DFT results

r²SCAN predicts that LuAgO in P4/nmm (remark: without LO-TO splitting) has a highest phonon wavenumber at q = 0 (without LO–TO splitting) of 576 cm-1. HSE03 predicts that WVS3Te in P3m1 has a computed E_g of 0.00 eV. PBEsol predicts that GdGa3O6 in C2/m has a volumetric mass density of 6.152 g/cm3, a mean nearest-neighbour distance of 1.904 angstrom, an a of 11.13 angstrom, a unit-cell parameter b of 3.364 angstrom, a unit-cell edge length c of 6.998 angstrom and a lattice angle β of the conventional cell of 107.6 °. r²SCAN gives Pd4SiGe in Imma a D(E) averaged from about 0.4 eV below to about 0.4 eV above E_F of 0.184 states/eV per atom, a highest zone-center phonon frequency of the computed cell of 402.4 cm-1 and a formation energy referenced to the P4/nmm phases of Pd2Si and Pd2Ge of 4.593 meV per atom. HSE06 predicts that GaAlAsSb in Pmc21 (+0.5% biaxial strain in the (100) plane) has a computed E_g of 0.84 eV. HSE06 gives Ti3Sn in Pm-3m (-0.5% uniaxial strain along [111]) (remark: doubtful) a Fermi velocity averaged over the Fermi surface of 2.221 10⁵ m/s. Experimentally, unstrained SrO (Fm-3m) has a volume of 17.18 Å³/atom (diffraction). r²SCAN gives rock-salt strontium monoxide (-1.2% biaxial strain in the (110) plane) a volume of 17.0 Å3/atom. PET-MAD-S 1.6 (machine-learned potential) gives lithium hexafluorotitanate in P-31m a ΔH_f of -3.53 eV atom⁻¹. LDA predicts that Sn2Pb2SeTe3 in R3m (remark: doubtful: it includes the strain energy of another functional's geometry) has a ΔH_f of -0.38 eV atom⁻¹. r²SCAN gives SrNiAgGa in R3m (on the lattice of SrNiCuGa) (remark: without LO-TO splitting) a highest phonon wavenumber at q = 0 (without LO–TO splitting) of 242 cm-1. PET-OMat-S (machine-learned potential) gives Sr2OS in R-3m (remark: without LO-TO splitting) a highest phonon wavenumber at q = 0 (without LO–TO splitting) of 309 cm-1. r2SCAN+SOC predicts that MgCu4Tl in F-43m has a volume of 14.5 Å3/atom. PBEsol gives InGaBAlP4 in Pm (-2.4% uniaxial strain along [001]) an E(ε) − E(0) of 4.982 meV per atom and a σ (uniaxial, tension positive) of -3.443 GPa. rVV10 predicts that Sn4SSe7 in P3m1 has a computed E_g of 0.23 eV. In the lab, Co (P63/mmc) shows a band gap of 0 eV (a metal, no gap). PBEsol+DMFT gives cobalt metal in Pm-3n a computed E_g of 0.00 eV. PBEsol predicts that CsRbBi2F8 in C2 has a volume of 18.9 Å3/atom.